According to the RPA on formation and cohesion (on r2SCAN's orbitals), cubic YPt in Pm-3m has a RPA cohesive energy of 6.16 eV atom⁻¹ and an ACFDT-RPA formation energy of -1.23 eV atom⁻¹. When YPt (Pnma) is measured, the formation enthalpy is -1.078 eV/atom (powder, direct synthesis calorimetry at 1473 K).
At the the RPA on formation and cohesion (on r2SCAN's orbitals) level, tetragonal Nb3Ru5B2 in P4/mbm shows a RPA cohesive energy of 6.98 eV atom⁻¹ and an ACFDT-RPA formation energy of -0.49 eV atom⁻¹.
At the the RPA on formation and cohesion (on r2SCAN's orbitals) level, cubic NbGe in P2_13 shows a RPA cohesive energy of 5.83 eV atom⁻¹ and an ACFDT-RPA formation energy of -0.42 eV atom⁻¹.
At the the RPA on formation and cohesion (on r2SCAN's orbitals) level, Sr2ScO3 in P4/nmm shows a RPA cohesive energy of 5.52 eV atom⁻¹ and an ACFDT-RPA formation energy of -3.13 eV atom⁻¹.
According to the RPA on formation and cohesion (on r2SCAN's orbitals), B6As in Cmce has a RPA cohesive energy of 5.41 eV atom⁻¹ and an ACFDT-RPA formation energy of -0.22 eV atom⁻¹.
According to the RPA on formation and cohesion (on r2SCAN's orbitals), rhombohedral W7Mo in R-3m has a RPA cohesive energy of 8.15 eV atom⁻¹ and an ACFDT-RPA formation energy of 0.02 eV atom⁻¹.
At the the RPA on formation and cohesion (on r2SCAN's orbitals) level, akimotoite (MgSiO3) in R-3 shows a RPA cohesive energy of 5.68 eV atom⁻¹ and an ACFDT-RPA formation energy of -3.04 eV atom⁻¹. Experiment gives it a formation enthalpy of -1509 kJ/mol (akimotoite, 298 K).
According to the RPA on formation and cohesion (on r2SCAN's orbitals), monoclinic B2As in C2/m has a RPA cohesive energy of 4.82 eV atom⁻¹ and an ACFDT-RPA formation energy of -0.15 eV atom⁻¹.
At the the RPA on formation and cohesion (on r2SCAN's orbitals) level, rhombohedral Sr2N (strontium subnitride) in R-3m shows a RPA cohesive energy of 3.23 eV atom⁻¹ and an ACFDT-RPA formation energy of -0.62 eV atom⁻¹.
According to the RPA on formation and cohesion (on r2SCAN's orbitals), wurtzite indium bismuthide has a RPA cohesive energy of 2.47 eV atom⁻¹ and an ACFDT-RPA formation energy of 0.02 eV atom⁻¹.
At the the RPA on formation and cohesion (on r2SCAN's orbitals) level, tetragonal Sr2InO3I in P4/nmm shows a RPA cohesive energy of 4.42 eV atom⁻¹ and an ACFDT-RPA formation energy of -2.41 eV atom⁻¹.
According to the RPA on formation and cohesion (on r2SCAN's orbitals), Al(AsF6)F2 in C2/m has a RPA cohesive energy of 4.00 eV atom⁻¹.
At the the RPA on formation and cohesion (on r2SCAN's orbitals) level, tetragonal ZrPt4Al in I4/mmm shows a RPA cohesive energy of 6.33 eV atom⁻¹.
According to the RPA on formation and cohesion (on r2SCAN's orbitals), YZrNi2Si2 in P-6m2 has a RPA cohesive energy of 5.44 eV atom⁻¹.
According to the RPA on formation and cohesion (on r2SCAN's orbitals), orthorhombic Y2SnBi in Cmcm has a RPA cohesive energy of 4.57 eV atom⁻¹.
According to the RPA on formation and cohesion (on r2SCAN's orbitals), tetragonal SrRu2As2 in I4/mmm has a RPA cohesive energy of 4.74 eV atom⁻¹.